First-principles data

Formula & Symmetry & Theory & Result & experimental value \\
\hline
Fe3AlO6 & Pna21 & DFT-HSE06 & calculated energy gap 3.50 eV & - \\
Li2MnO2 & C2 & r2SCAN+rVV10 & ρ$_{calc}$ 3.39 g cm⁻³; energy relative to competing phases 28 meV atom⁻¹; cohesive energy 4.45 eV/atom & - \\
B$_2$H$_2$S$_3$ & P1 & a learned potential, which relaxed it where DFT didn't & MLFF-relaxed volume 17.34 Å3/atom; E$_{form}$ (relaxed and evaluated with an ML potential) -0.354 eV/atom; energy above the convex hull after relaxation with a machine-learned potential alone 74 meV atom⁻¹ & - \\
LaTiNbO6 & C2 & DFT-r2SCAN & modulus of rigidity 55 GPa; modulus of elasticity 144 GPa & - \\
SrSi3N4 & P31c & DFT-r2SCAN & atomic volume 12.4 Å3/atom & - \\
Mn$_3$B$_{10}$ & C2/m & DFT-PBEsol & modulus of volume elasticity 284 GPa; modulus of rigidity 220 GPa; modulus of elasticity 524 GPa & - \\
La2TiO5 & P21/m & DFT-r2SCAN & magnetic moment 0.00 μ_B/atom & - \\
SiP$_2$ (silicon diphosphide) & R3 & r2SCAN+rVV10 & atomic volume 15.8 Å3/atom & SiP2 (Pa-3): volume 15.28 Å³/atom (diffraction) \\